Simulation summary

As4Ba2HfRh2Ti in C222, No. 21 (using the Ba2HfTiRh2P4 cell parameters) was studied in HISS+SOC, where its calculated band gap equals 0.00 eV.

L11 PtCu in R-3m (at 3 GPa) was studied in r2SCAN meta-GGA, where its calculated band gap equals 0.00 eV.

NaCdIrH6 (sodium cadmium iridium hydride) in F-43m, No. 216 was studied in DFT-LDA, where its calculated band gap equals 3.05 eV.

Within HSE06 hybrid DFT, CsLuO2 (cesium lutetium oxide) in P63/mmc, No. 194 (using the RbLuO2 cell parameters) is found to have a calculated band gap of 4.05 eV.

Within HSE06 hybrid DFT, Br2Cs4NNa in R-3m, No. 166 is found to have a calculated band gap of 0.00 eV.

GeMoSi3V in Cm, No. 8 ((100) in-plane biaxial strain of +1.5%) was studied in r2SCAN+SOC, where its calculated band gap equals 0.00 eV.

Within HSE06 hybrid DFT, ZrRhAl5 intermetallic in P4/mmm, No. 123 is found to have a calculated band gap of 0.00 eV.

Within MS2, LaYGa2Si2 (lanthanum yttrium gallium silicide) in P-3m1, No. 164 is found to have a calculated band gap of 0.00 eV.

Within SCAN0, CsAuZrF6 (cesium gold zirconium fluoride) in C2, No. 5 (using the CsInZrF6 cell parameters) is found to have a calculated band gap of 4.57 eV.

B2NP in P-4m2 was studied in DFT (PBEsol), where its calculated band gap equals 1.02 eV.

TlSnGaF6 (thallium tin gallium fluoride) in P3, No. 143 was studied in DSH, where its calculated band gap equals 7.09 eV.

Within HSE06 hybrid DFT, HfNbTa2Ge2 (hafnium niobium tantalum germanide) in Cmcm, No. 63 (at p = 10 GPa) is found to have a calculated band gap of 0.00 eV.

BCNa in P63/mmc, No. 194 was studied in HSE06 hybrid DFT, where its calculated band gap equals 1.80 eV.

L21 AlCo2Mn was studied in HISS, where its calculated band gap equals 0.00 eV.

Within DFT (PBEsol), MgHf2O5 in Cmcm is found to have a calculated band gap of 4.76 eV.

Within DFT (PBEsol), Sr3In4O9 (strontium indium oxide) in R32, No. 155 is found to have a calculated band gap of 1.68 eV.

LiH (lithium hydride) in R3m, No. 160 ((0001) in-plane biaxial strain of -1.5%) was studied in TPSSh, where its calculated band gap equals 4.31 eV.

Within DFT-LDA, CInV2 in P63/mmc, No. 194 is found to have a calculated band gap of 0.00 eV.

Within SCAN, Sc2MgZn intermetallic in P4/mmm, No. 123 is found to have a calculated band gap of 0.00 eV.

Li2MgZnBi2 intermetallic in P-4m2, No. 115 was studied in r2SCAN meta-GGA, where its calculated band gap equals 0.20 eV.

Within WC, Ag2BaS2Se2Sn in C2, No. 5 ((001)-plane biaxial strain: +2%, cell clamped out of plane) is found to have a calculated band gap of 0.30 eV.

Pt7Ni2 in P-31m (+0.8% biaxial strain in the (11-20) plane) was studied in HSE12s, where its calculated band gap equals 0.00 eV.

Within HSE06 hybrid DFT, Y2Ni2Te (yttrium nickel telluride) in P-6m2, No. 187 ((0001) in-plane biaxial strain of -2%) is found to have a calculated band gap of 0.00 eV.

Measurements on unstrained GeP (C2/m) find a band gap of 0.9 eV. Within HSE06 hybrid DFT, GeP in I4mm, No. 107 (using the SnP cell parameters) is found to have a calculated band gap of 0.00 eV.